First-principles data

- Cs2Pb2Cl3Br3 [P-4m2], +3% biaxial strain in the (001) plane: DFT-HSE06 computed band gap 2.81 eV; vs experiment: unstrained CsPbBr1.5Cl1.5 (alloy, Pnma): band gap = 2.6 eV (diffuse reflectance)
- tetragonal Y$_{3}$Si$_{2}$F [P-4m2, No. 115]: HSEsol computed band gap 0.00 eV
- tetragonal Al$_{2}$InPAs$_{2}$ [I-4m2, No. 119], under 2 GPa pressure: HSE06@PBE computed band gap 1.97 eV
- orthorhombic TiRuO$_{4}$ [Cmmm, No. 65]: DFT (LDA) computed band gap 0.00 eV
- orthorhombic ordered Ta$_{0.5}$Nb$_{0.5}$P [Imm2, No. 44], (100) biaxial strain, ε$_{∥}$ = +3%, ε$_{⊥}$ = 0: DFT-PBEsol computed band gap 0.00 eV
- trigonal Al$_{2}$InP$_{3}$ [P3m1, No. 156], [0001], [1-100] shear strain component = +2.4%: GW (G₀W₀@LDA) computed band gap 1.80 eV
- cubic ordered Ge$_{0.5}$Si$_{0.5}$O$_{2}$ [F-43m, No. 216], under 1.5 GPa pressure: B3LYP computed band gap 6.55 eV
- HfSnO4 [I41md], at 15 GPa: BLYP computed band gap 2.49 eV
- tetragonal zirconium oxide (ZrO$_{2}$) [P4$_{2}$/nmc, No. 137], biaxially strained by -2.4% in the (001) plane: DFT (LDA) computed band gap 4.09 eV; vs experiment: unstrained ZrO2 (tetragonal, P42/nmc): band gap = 5.8 eV
- wurtzite germanium carbide: GFN1-xTB (tight binding) computed band gap 2.98 eV
- TeI2 [P42/mnm]: HSE06@PBE computed band gap 1.11 eV
- LuPb2SbO6 [P4/mmm]: revTPSS computed band gap 0.84 eV
- orthorhombic Ti$_{2}$HfBa$_{3}$O$_{9}$ [Amm2, No. 38]: DFT-HSE06 computed band gap 4.08 eV
- NbSnO4 [Cmmm], at 6 GPa: DFT-PBEsol computed band gap 0.00 eV
- rhombohedral ordered Mg$_{0.5}$Zn$_{0.5}$Se [R3m, No. 160]: HSE06@PBE computed band gap 2.77 eV
- tetragonal ordered CaZr$_{0.5}$Ti$_{0.5}$O$_{3}$ [P4/mmm, No. 123]: PBE0 computed band gap 4.76 eV
- rhombohedral InAlO$_{3}$ [R-3c, No. 167]: revPBE+D3(BJ) computed band gap 2.05 eV
- ZnO [P4/mmm], -3% biaxial strain in the (001) plane: DFT-HSE06 computed band gap 1.34 eV; vs experiment: unstrained ZnO (hexagonal, P63mc): band gap = 3.3 eV
- monoclinic chromium phosphorus tetrasulfide (CrPS$_{4}$) [C2/m, No. 12]: DFT-HSE06 computed band gap 2.02 eV; vs experiment: optical gap = 1.4 eV (optical absorption edge)
- trigonal Al$_{3}$GaIn$_{2}$N$_{6}$ [P3m1, No. 156], under 2.5 GPa pressure: HSE06@PBE computed band gap 2.15 eV
- monoclinic AlInYN$_{3}$ [P2$_{1}$, No. 4], [100], [010] shear strain component = +2.4%: PBE0 computed band gap 3.90 eV
- tetragonal Ag$_{2}$TlPS$_{4}$ [I-42m, No. 121], at the lattice parameters of KAg$_{2}$PS$_{4}$: DFT-PBEsol computed band gap 1.39 eV
- trigonal Ge$_{4}$Si$_{5}$C$_{3}$ [P3m1, No. 156], under 6 GPa pressure: r2SCAN+D3(BJ) computed band gap 0.00 eV
- orthorhombic niobia (Nb$_{2}$O$_{5}$) [Pbam, No. 55], (001) biaxial strain, ε$_{∥}$ = +1.5%, ε$_{⊥}$ = 0: DFT-r2SCAN computed band gap 2.97 eV; vs experiment: unstrained Nb2O5 (phase not stated): band gap = 3.4 eV (approximate)